Calculated properties

1. ilmenite-type MgSiO$_{3}$: DFT (PBE) average high-frequency dielectric constant 3.152, isotropically averaged refractive index n(λ → ∞) 1.776, birefringence (n$_{e}$ − n$_{o}$) -0.037; vs experiment: MgSiO3 (Pbca): electronic permittivity = 2.66 (along c, 60 K, polarised infrared reflectance); MgSiO3 (enstatite): refractive index = 1.66 (at 589 nm, single listed value); MgSiO3 (enstatite, Pbca): size of the birefringence = 0.01 (at 589 nm)